| compound | symmetry | case | functional | remark | cell volume per atom [Å^3/atom] | observed |
|---|---|---|---|---|---|---|
| TaNb5N6 | P-6m2 | - | MACE-MPA-0 (machine-learned potential) | - | 11 | - |
| Ba$_2$BiTaO$_6$ | Pmm2 | +3% equibiaxial strain in (100) | PET-OMAD-S (machine-learned potential) | - | 18 | - |
| AgSbSe$_2$ | R$\bar{3}$m | - | LDA | - | 22 | - |
| 10H-ZnS | - | +0.5% equibiaxial strain in (0001) | PBEsol | - | 19 | unstrained ZnS (10-layer polytype, P63mc): volume = 19.76 Å³/atom (diffraction) |
| InTe | P63/mmc | +1.5% uniaxial strain along [11-20] | LDA | - | 34 | unstrained InTe (Fm-3m): volume = 29.22 Å³/atom (diffraction) |
| BiCrO$_3$ | R32 | - | PBEsol | - | 13 | BiCrO3 (C2/c): volume = 11.78 Å³/atom (7 K, diffraction) |
| GeC$_3$Si$_6$ | Cm | +2% equibiaxial strain in (001) | PET-OMat-S (machine-learned potential) | - | 15 | - |
| V$_2$Ru$_{21}$B$_6$ | Fm$\bar{3}$m | - | PBE | - | 12 | - |
| PbFCl-type BaFBr | - | - | PBEsol | - | 24 | volume = 25.20 Å³/atom (diffraction) |
| MgGeN$_2$ | P3m1 | - | PBEsol | - | 12 | - |
| WTi$_2$VS$_8$ | Cmm2 | +2.4% equibiaxial strain in (001) | PBEsol | - | 19 | - |
| HfTi$_6$C$_7$ | R$\bar{3}$m | under an applied pressure of 8 GPa | PBE | - | 10 | - |
| Al$_4$Se$_3$S | P3m1 | -3% equibiaxial strain in (0001) | PBE+D3(BJ) | - | 23 | - |
| AgLi5AlSn | R3m | - | PBEsol | - | 17 | - |
| SiGe$_2$ | P$\bar{3}$m1 | - | GFN1-xTB (tight binding) | - | 24 | - |
| W$_4$S$_7$Te | Cm | - | PET-MAD-S 1.6+D3(BJ) (machine-learned potential) | - | 19 | - |
| K$_3$Co$_2$Cl$_7$ | I4/mmm | - | PET-OMat-S (machine-learned potential) | - | 26 | - |
| Mn$_2$SeTe | P$\bar{6}$m2 | - | SevenNet-l3i5 (machine-learned potential) | - | 21 | - |
| luzonite-type In$_3$GaAs$_4$ | P$\bar{4}$3m | - | PET-OMAD-S (machine-learned potential) | - | 27 | - |
| Sn2Si3Ge5 | I-4m2 | +2.4% biaxial strain in the (001) plane | MACE-MPA-0 (machine-learned potential) | - | 25 | - |
| MnNbP$_2$ | P$\bar{3}$m1 | under an applied pressure of 1.5 GPa | PBE | - | 14 | - |
| Mn$_3$CuAs$_2$ | P4mm | +3.6% [110] uniaxial strain | PBEsol | - | 14 | - |
| SrCl2 | I41/amd | - | PBE+D3(BJ) | - | 37 | SrCl2 (Fm-3m): volume = 28.30 Å³/atom (diffraction) |
| FeCoSn$_2$ | P2$_1$ | - | SevenNet-l3i5 (machine-learned potential) | - | 16 | - |
| Mg$_2$AlNbO$_6$ | R3 | R3 ordering, 77% unlike pairs | PBE | - | 10 | - |
| NbMo | I4$_1$/amd | - | MACE-MPA-0 (machine-learned potential) | - | 17 | - |
| HfZrTi$_2$S$_8$ | Pm | - | MACE-MPA-0+D3(BJ) (machine-learned potential) | - | 18 | - |
| RhCo | P$\bar{6}$m2 | +1% equibiaxial strain in (11$\bar{2}$0) | PBEsol | - | 12 | - |
| marcasite-type FeSe$_2$ | - | -1.2% [010] uniaxial strain | LDA | doubtful | 16 | unstrained FeSe2 (Pnnm): volume = 16.52 Å³/atom (198 K, diffraction) |
| Pt$_3$Zn$_3$As$_2$ | Pmm2 | - | PBEsol | - | 15 | - |
| C16 Zr$_2$Ni | I4/mcm | +1.6% equibiaxial strain in (001) | EAM (force field) | - | 18 | unstrained Zr2Ni (I4/mcm): volume = 18.32 Å³/atom (diffraction) |
| Sn$_3$SiGe$_5$C$_9$ | P31m | - | PBEsol | - | 13 | - |